Simulation summary

Task: estimate the PET-OMat-S (machine-learned potential) result for WTaAl₁₀ [No. 149].
Answer: Hill shear modulus 89.75 GPa, E_VRH 212.4 GPa, elastic constant C11 211.2 GPa, elastic constant C12 46.12 GPa, elastic constant C13 64.56 GPa and elastic constant C33 238.5 GPa

Q: What does MACE-MPA-0 (machine-learned potential) give for RuCo2NiSi4 [R-3m]?
A: The Hill shear modulus is 35.16 GPa, the E_VRH is 100.5 GPa, the elastic constant C11 is 304.9 GPa, the elastic constant C12 is 197.9 GPa, the elastic constant C13 is 207.5 GPa and the elastic constant C33 is 286.9 GPa.

Task: estimate the PET-OMat-S (machine-learned potential) result for ordered Ti₀.₈Zr₀.₂N [No. 166].
Answer: Hill shear modulus 147.7 GPa, E_VRH 373.2 GPa, elastic constant C11 446.8 GPa, elastic constant C12 157.2 GPa, elastic constant C13 180.3 GPa and elastic constant C33 433.7 GPa

Q: What does EAM (force field) give for Fe₂CoCu [No. 47]?
A: The Hill shear modulus is 40.55 GPa, the E_VRH is 110.4 GPa, the Poisson's ratio (Voigt–Reuss–Hill average) is 0.361, the speed of sound (longitudinal, polycrystalline) is 4.734 km/s, the polycrystalline transverse sound velocity is 2.210 km/s and the elastic Debye temperature θD is 326.2 K.

Task: estimate the Stillinger-Weber (force field) result for ordered HgS₀.₂₅Se₀.₂₅Te₀.₅ [No. 160].
Answer: Hill shear modulus 16.23 GPa, E_VRH 43.83 GPa, elastic constant C11 70.94 GPa, elastic constant C12 37.89 GPa, elastic constant C13 35.82 GPa and elastic constant C33 77.31 GPa

Task: estimate the MACE-MPA-0 (machine-learned potential) result for RuRhNiAl₃ [No. 99].
Answer: Hill shear modulus 104.0 GPa, E_VRH 262.5 GPa, elastic constant C11 311.2 GPa, elastic constant C12 126.2 GPa, elastic constant C13 116.8 GPa and elastic constant C33 316.2 GPa

Q: What does DFT-PBE give for hexagonal WO3 [P6/mmm]?
A: The Hill shear modulus is 112.5 GPa, the E_VRH is 278.5 GPa, the energy per atom referenced to the P4/nmm structure is 25.96 meV per atom, the Poisson's ratio (Voigt–Reuss–Hill average) is 0.237 and the speed of sound (longitudinal, polycrystalline) is 7.229 km/s.

Task: estimate the PET-OMat-S (machine-learned potential) result for GeSiO4 [F-43m].
Answer: Hill shear modulus 40.99 GPa, E_VRH 111.0 GPa, elastic constant C11 155.8 GPa, elastic constant C12 112.5 GPa, elastic constant C44 62.75 GPa and Poisson's ratio (Voigt–Reuss–Hill average) 0.354

Task: estimate the MACE-MPA-0 (machine-learned potential) result for LiAgBi₂O₆ [No. 155].
Answer: Hill shear modulus 33.21 GPa, E_VRH 89.06 GPa, elastic constant C11 159.5 GPa, elastic constant C12 99.43 GPa, elastic constant C13 64.77 GPa and elastic constant C33 103.5 GPa

Task: estimate the MACE-MPA-0 (machine-learned potential) result for YGe2NbO8 [I-4].
Answer: Hill shear modulus 69.91 GPa, E_VRH 186.2 GPa, elastic constant C11 338.3 GPa, elastic constant C12 154.0 GPa, elastic constant C13 125.0 GPa and elastic constant C33 221.9 GPa

Task: estimate the PET-MAD-S 1.6 (machine-learned potential) result for HfW4NbC6 [P3m1].
Answer: Hill shear modulus 136.6 GPa, E_VRH 354.2 GPa, elastic constant C11 463.9 GPa, elastic constant C12 197.3 GPa, elastic constant C13 211.6 GPa and elastic constant C33 435.0 GPa

Q: What does PET-OMAD-S (machine-learned potential) give for Ga₃P₂As [No. 156]?
A: The Hill shear modulus is 42.34 GPa, the E_VRH is 106.5 GPa, the elastic constant C11 is 138.2 GPa, the elastic constant C12 is 45.96 GPa, the elastic constant C13 is 36.02 GPa and the elastic constant C33 is 147.7 GPa.

Task: estimate the MACE-MPA-0 (machine-learned potential) result for In2AuAlSb4 [P-4m2].
Answer: Hill shear modulus 13.71 GPa, E_VRH 37.31 GPa, elastic constant C11 71.59 GPa, elastic constant C12 24.54 GPa, elastic constant C13 39.36 GPa and elastic constant C33 53.28 GPa

Q: What does MACE-MPA-0 (machine-learned potential) give for ordered Rb₀.₅K₀.₅SbO₃ [No. 123]?
A: The Hill shear modulus is 94.90 GPa, the E_VRH is 227.7 GPa, the Poisson's ratio (Voigt–Reuss–Hill average) is 0.200, the speed of sound (longitudinal, polycrystalline) is 6.620 km/s, the polycrystalline transverse sound velocity is 4.056 km/s and the elastic Debye temperature θD is 561.8 K.

Task: estimate the DFT-PBEsol result for ordered Ga₀.₅Al₀.₅Sb [No. 156].
Answer: Hill shear modulus 29.02 GPa, E_VRH 73.55 GPa, elastic constant C11 95.88 GPa, elastic constant C12 35.02 GPa, elastic constant C13 25.05 GPa and elastic constant C33 111.8 GPa

Task: estimate the MACE-MPA-0 (machine-learned potential) result for rock salt ScS.
Answer: Hill shear modulus 62.18 GPa, E_VRH 155.8 GPa, elastic constant C11 262.7 GPa, elastic constant C12 26.53 GPa, elastic constant C44 39.27 GPa and Poisson's ratio (Voigt–Reuss–Hill average) 0.253

Q: What does PET-OMat-S (machine-learned potential) give for RuMoN₂ [No. 164]?
A: The Hill shear modulus is 114.8 GPa, the E_VRH is 306.2 GPa, the elastic constant C11 is 379.6 GPa, the elastic constant C12 is 253.0 GPa, the elastic constant C13 is 240.0 GPa and the elastic constant C33 is 585.8 GPa.

Q: What does DFT-r2SCAN give for MnS [No. 166]?
A: The Hill shear modulus is 47.01 GPa, the E_VRH is 118.6 GPa, the elastic constant C11 is 147.5 GPa, the elastic constant C12 is 49.93 GPa, the elastic constant C13 is 51.83 GPa and the elastic constant C33 is 142.9 GPa.

Task: estimate the PET-OMat-S (machine-learned potential) result for CoAl₂ [No. 164].
Answer: Hill shear modulus 51.22 GPa, E_VRH 133.9 GPa, elastic constant C11 179.9 GPa, elastic constant C12 102.8 GPa, elastic constant C13 52.02 GPa and elastic constant C33 272.5 GPa

Q: What does PBE+D3(BJ) give for ordered Cd₀.₅Hg₀.₅S₀.₅Se₀.₅ [No. 156] (remark: doubtful)?
A: The Hill shear modulus is 12.47 GPa, the E_VRH is 34.66 GPa, the elastic constant C11 is 70.07 GPa, the elastic constant C12 is 47.82 GPa, the elastic constant C13 is 38.33 GPa and the elastic constant C33 is 83.94 GPa.

Task: estimate the PET-MAD-S 1.6 (machine-learned potential) result for YScN₂ [No. 123].
Answer: Hill shear modulus 135.8 GPa, E_VRH 318.2 GPa, elastic constant C11 338.7 GPa, elastic constant C12 74.99 GPa, elastic constant C13 70.04 GPa and elastic constant C33 346.9 GPa

Q: What does PET-OMat-S+D3(BJ) (machine-learned potential) give for In2AlGaSb3As [Amm2]?
A: The Hill shear modulus is 23.89 GPa, the E_VRH is 61.74 GPa, the Poisson's ratio (Voigt–Reuss–Hill average) is 0.292, the Vickers hardness predicted by an empirical model is 3.607 GPa, the speed of sound (longitudinal, polycrystalline) is 3.929 km/s and the polycrystalline transverse sound velocity is 2.128 km/s.

Q: What does SevenNet-l3i5 (machine-learned potential) give for ZrSi4C5 [I-4]?
A: The Hill shear modulus is 88.80 GPa, the E_VRH is 230.0 GPa, the elastic constant C11 is 285.0 GPa, the elastic constant C12 is 126.8 GPa, the elastic constant C13 is 149.8 GPa and the elastic constant C33 is 260.8 GPa.

Task: estimate the PET-MAD-S 1.6+D3(BJ) (machine-learned potential) result for Rb₄TiPtH₁₂ [No. 164].
Answer: Hill shear modulus 14.54 GPa, E_VRH 34.26 GPa, elastic constant C11 40.79 GPa, elastic constant C12 13.32 GPa, elastic constant C13 4.69 GPa and elastic constant C33 34.71 GPa

Task: estimate the PET-OMat-S (machine-learned potential) result for ordered CrW₀.₅Mo₀.₅N₂ [No. 156].
Answer: Hill shear modulus 187.6 GPa, E_VRH 462.0 GPa, elastic constant C11 502.5 GPa, elastic constant C12 149.4 GPa, elastic constant C13 150.6 GPa and elastic constant C33 699.9 GPa

Q: What does SevenNet-0 (machine-learned potential) give for TaNb2Ru3 [P4/mmm]?
A: The Hill shear modulus is 14.86 GPa, the E_VRH is 43.59 GPa, the elastic constant C11 is 217.9 GPa, the elastic constant C12 is 212.1 GPa, the elastic constant C13 is 213.9 GPa and the elastic constant C33 is 231.4 GPa.

Task: estimate the DFT-PBEsol result for SnGe8Si [Cm] (remark: doubtful).
Answer: Hill shear modulus 44.73 GPa, E_VRH 108.9 GPa, Poisson's ratio (Voigt–Reuss–Hill average) 0.218, Vickers hardness predicted by an empirical model 6.754 GPa, speed of sound (longitudinal, polycrystalline) 4.916 km/s and polycrystalline transverse sound velocity 2.953 km/s

Q: What does rev-vdW-DF2 give for BP [P-6m2]?
A: The Hill shear modulus is 47.13 GPa, the E_VRH is 115.7 GPa, the elastic constant C11 is 405.8 GPa, the elastic constant C12 is 109.8 GPa and the elastic constant C13 is -1.19 GPa.
Experimentally, BP (F-43m) has a shear modulus of 157 GPa (polycrystal, derived from nanoindentation modulus and X-ray bulk modulus) and a Young's modulus of 324 GPa.

Q: What does PET-OMAD-S+D3(BJ) (machine-learned potential) give for Ga₆Te₂Se₃S [No. 8]?
A: The Hill shear modulus is 20.59 GPa, the E_VRH is 51.28 GPa, the Poisson's ratio (Voigt–Reuss–Hill average) is 0.245, the speed of sound (longitudinal, polycrystalline) is 3.378 km/s, the polycrystalline transverse sound velocity is 1.962 km/s and the elastic Debye temperature θD is 223.5 K.

Task: estimate the DFT-PBE result for ordered HgS₀.₅Se₀.₅ [No. 115] (remark: doubtful).
Answer: Hill shear modulus 13.38 GPa, E_VRH 36.60 GPa, elastic constant C11 70.20 GPa, elastic constant C12 27.38 GPa, elastic constant C13 41.01 GPa and elastic constant C33 56.17 GPa

Q: What does SevenNet-0 (machine-learned potential) give for Ag₂Au₂OSe [No. 38]?
A: The Hill shear modulus is 9.49 GPa and the E_VRH is 26.64 GPa.

Q: What does PBE+D3(BJ) give for ZrSe₂ [No. 164] (remark: doubtful)?
A: The Hill shear modulus is 27.12 GPa, the E_VRH is 64.36 GPa, the elastic constant C11 is 112.5 GPa, the elastic constant C12 is 22.11 GPa, the elastic constant C13 is 6.58 GPa and the elastic constant C33 is 46.14 GPa.